Calculations on PbZn3S4 (lead zinc sulfide) (space group P3m1) (constrained to the CdZn3S4 lattice) with B3LYP yield a calculated smallest direct gap of 2.605 eV.
With PBEsol+D3(BJ)+SOC, we obtain for epsilon-GaTe (remark: doubtful: the gap is so narrow that the bands may be crossed or inverted) a calculated smallest direct gap of 0.261 eV. In the lab, GaTe (P63/mmc) shows a smallest direct gap of 1.45 eV (film, optical transmission).
Calculations on K2Sn2Se5 (potassium tin selenide) (space group C2/c) (at a pressure of 1.5 GPa) with HSE06@PBE yield a calculated smallest direct gap of 1.784 eV.
With PBE0@PBE, we obtain for Be4TeO7 (space group F-43m) (at a pressure of 3 GPa) a calculated smallest direct gap of 4.149 eV.